Simulation summary

Cu3InO2(0001) (R-3m, No. 166), 13.1 Å thick by GGA-PBEsol -> calculated E_gap 0.42 eV
NaCl-type sodium bromide by GW (G0W0 from PBE) -> calculated E_gap 6.74 eV [measured: band gap = 7.7 eV (single crystal)]
CaGeMg(1 1 0) (F-43m, No. 216), 4.8 Å thick by HSE06@PBE -> calculated E_gap 0.94 eV
InGaN2 (I-42d), (110) surface, 3.4 Å film by HSE06@PBE -> calculated E_gap 2.34 eV [measured: In0.5Ga0.5N (alloy, wurtzite, P63mc): band gap = 1.75 eV (film, 295 K, optical absorption)]
Ge4S3Se5 (C2), (100) surface, 10.2 Å film by GGA-PBE -> calculated E_gap 1.31 eV
IrNbTa2(1 1 0) (Fm-3m, No. 225), 6.8 Å thick by LDA -> calculated E_gap 0.00 eV
Mg2O3Zn(10-10) (P-3m1, No. 164), 5.2 Å thick by HSE06@PBE -> calculated E_gap 2.89 eV
ordered SnGeTe1.5S1.5 (P21, No. 4) by PBE0 -> calculated E_gap 1.52 eV